Computed values

Within OFR2, hafnium(IV) silicate [No. 141] ((001) biaxial strain, ε = -1.5%) is found to have an elastic strain energy of 6.869 meV/atom and an average in-plane stress (σxx + σyy)/2 (tensile > 0) of -6.816 GPa. Within r²SCAN, Mg5S2SeTe2 [R3m] is found to have a me* of 0.26 m₀. Within HSE06, ScFe2CrN [No. 123] is found to have a total magnetic moment per atom of 0.61 μ_B/atom. Within EAM (force field), Ti3Au [P4/mmm] (+2% biaxial strain in the (001) plane) (remark: doubtful: it relaxed to a cell whose proportions differ from the given one's by over 8%) is found to have a lowest Γ-point phonon frequency excluding acoustic modes (imaginary reported as negative) of 85.64 cm^-1. Within BEEF-vdW, SrMgCu2 [R-3m] is found to have an electronic density of states near the Fermi level (within about 0.2 eV) of 0.478 states/eV per atom, a Fermi velocity averaged over the Fermi surface of 7.020 10⁵ m/s, an intraband plasma frequency ωp (isotropic average) of 5.720 eV, a basal-plane Drude plasma energy ħω_p of 6.352 eV, an intraband plasma energy for polarisation parallel to the c axis of 4.178 eV and a directionally averaged resistivity–mean free path product of 12.30 10⁻¹⁶ Ω m². Within r²SCAN, AuGaSe2 [P42/m] (-1% biaxial strain in the (110) plane) (remark: without LO-TO splitting) is found to have a highest phonon wavenumber at q = 0 (without LO–TO splitting) of 286 cm^-1. Cu3WMg2 [No. 123] was studied in PBEsol, where its B0 equals 116 GPa. Ga2Ni2La [No. 139] was studied in MACE-MPA-0 (machine-learned potential) (remark: doubtful: the cell is unstable against strain in DFT), where its elastic tensor component C11 equals 117.0 GPa, its elastic tensor component C12 equals 38.09 GPa, its elastic tensor component C13 equals 58.80 GPa, its elastic tensor component C33 equals 102.2 GPa and its elastic tensor component C44 equals -5.75 GPa. zinc-blende CdS [F-43m] was studied in r²SCAN, where its lattice parameter along the a axis equals 5.878 Å, its crystallographic density Dx equals 4.726 g/cc, its average distance from each atom to its closest neighbor equals 2.545 Å, its d_min(S–first shell) equals 2.545 Å and its first-shell S bond distance (max.) equals 2.545 Å. When it is measured, a = 5.818 Å and the density is 4.82 g/cm³ (cubic). Within OFR2, CaBaAs2 [No. 187] (remark: doubtful: the gap is so narrow that the bands may be crossed or inverted) is found to have a calculated minimum vertical band gap of 0.635 eV. Within LDA, Ca4PBr5 [No. 12] is found to have a V/N of 28.3 Å³/atom. Within LDA, AlCuIrNb [No. 216] (remark: without LO-TO splitting) is found to have a highest phonon wavenumber at q = 0 (without LO–TO splitting) of 285 cm^-1. Within vdW-DF2, NiC2N2SeS [Cm] is found to have a heat of formation of 0.06 eV per atom. NaCl-type zinc monoselenide ((001) biaxial strain, ε = +2%) was studied in TPSS, where its V/N equals 19.2 Å³/atom. Measurements on unstrained ZnSe (F-43m) find a volume of 22.55 Å³/atom (diffraction). Hf2ZrB6 [No. 191] was studied in LDA, where its electronic density of states near the Fermi level (within about 0.2 eV) equals 0.096 states/eV per atom. Within r²SCAN, LaIrSiO [P4/nmm] is found to have a heat of formation of -2.00 eV per atom.